Task: estimate the evGW@r2SCAN result for PbZn4Te2Se3 (Cm, No. 8) (in the PbCd4Te2Se3 lattice).
Answer: calculated band gap 2.26 eV

Q: What does HSE06+D3(BJ) give for TlGaSSe (P6_3mc, No. 186)?
A: The calculated band gap is 0.94 eV.

Q: What does HSE06 hybrid DFT give for Sc4C2SbP (P-6m2, No. 187)?
A: The calculated band gap is 0.00 eV.

Q: What does rev-vdW-DF2 give for MgAuCuSn (F-43m) (on the lattice of MgNiCuSn)?
A: The calculated band gap is 0.00 eV.

Q: What does HSE06 hybrid DFT give for In7As3Sb4 (R3m, No. 160)?
A: The calculated band gap is 0.00 eV.

Q: What does HSE06 hybrid DFT give for tungsten dinitride (Fd-3m, No. 227) (+3.6% (001) biaxial strain, out-of-plane dimension fixed)?
A: The calculated band gap is 1.09 eV.

Q: What does HSE06+D3(BJ) give for gallium(II) selenide (C2/m, No. 12)?
A: The calculated band gap is 2.10 eV.
Measurements on GaSe (phase not stated) find a band gap of 2.03 eV.

Task: estimate the HSE06 hybrid DFT result for SnPbSeTe (P6_3mc, No. 186) (in the SnCdSeTe lattice).
Answer: calculated band gap 0.00 eV

Q: What does WC give for germanium oxide (I4_1/amd, No. 141)?
A: The calculated band gap is 2.43 eV.
Experimentally, GeO2 (rutile, P42/mnm) has a band gap of 4.68 eV (10 K, optical absorption).

Q: What does r2SCAN meta-GGA give for CdAsP (I2_12_12_1, No. 24)?
A: The calculated band gap is 0.82 eV.

Q: What does optB86b-vdW give for Li3SO4F (P-43m, No. 215)?
A: The calculated band gap is 6.44 eV.

Q: What does PBEsol+DMFT give for Sc4Ru (I4/m, No. 87)?
A: The calculated band gap is 0.00 eV.

Task: estimate the GW (G0W0 from HSE06) result for ZnAlAsSe (R3m, No. 160).
Answer: calculated band gap 2.90 eV

Q: What does r2SCAN+D3(BJ)-ATM give for N4S5 (P2_1, No. 4)?
A: The calculated band gap is 0.88 eV.

Task: estimate the M06-2X result for AuSbO2 (P2_1/m, No. 11).
Answer: calculated band gap 5.06 eV

Q: What does SCAN+rVV10 give for Al3GaO4 (P1, No. 1) (under uniaxial strain of -1.2% in the [001] direction)?
A: The calculated band gap is 2.79 eV.

Q: What does HSE03 give for HfAu4Ga (Cmmm, No. 65)?
A: The calculated band gap is 0.00 eV.

Q: What does B3LYP give for Cd3Zn3Se5Te (P3m1, No. 156)?
A: The calculated band gap is 1.59 eV.

Q: What does rVV10 give for SnBiSe3 (R-3)?
A: The calculated band gap is 0.00 eV.

Task: estimate the HSE06 hybrid DFT result for Sc2InAlN4 (P3m1, No. 156) (at a pressure of 12 GPa).
Answer: calculated band gap 2.30 eV

Task: estimate the r2SCAN+SOC result for Sr2Ca2Ru4SiGe3 (I4mm, No. 107).
Answer: calculated band gap 0.00 eV

Task: estimate the HSE06 hybrid DFT result for HfMgAl2 (P4/mmm, No. 123).
Answer: calculated band gap 0.00 eV

Task: estimate the PBEsol+D3(BJ) result for Mg2In2O5 (R3m) (-1.5% uniaxial strain along [0001]).
Answer: calculated band gap 1.27 eV

Task: estimate the HSE06 hybrid DFT result for Mg4ZnO5 (R3m, No. 160).
Answer: calculated band gap 3.85 eV

Task: estimate the WC result for Ga5P4Sb (R3m).
Answer: calculated band gap 0.00 eV

Task: estimate the HSE06 hybrid DFT result for Cu2Au (Cmcm).
Answer: calculated band gap 0.00 eV

Q: What does HSE06 hybrid DFT give for CuTlSe2 (P-4m2, No. 115)?
A: The calculated band gap is 0.00 eV.

Q: What does r2SCAN meta-GGA give for CdSnSe (P3m1, No. 156)?
A: The calculated band gap is 0.00 eV.

Task: estimate the SOGGA11 result for Y6Zn4AlGa (C2/m, No. 12).
Answer: calculated band gap 0.00 eV

Task: estimate the DFT (PBEsol) result for TiVInC (P-6m2).
Answer: calculated band gap 0.00 eV

Q: What does SCAN give for NaAg3SnSe4 (P-43m, No. 215)?
A: The calculated band gap is 0.51 eV.

Q: What does HSE12s give for Cd3BeSe4 (R3m, No. 160)?
A: The calculated band gap is 1.88 eV.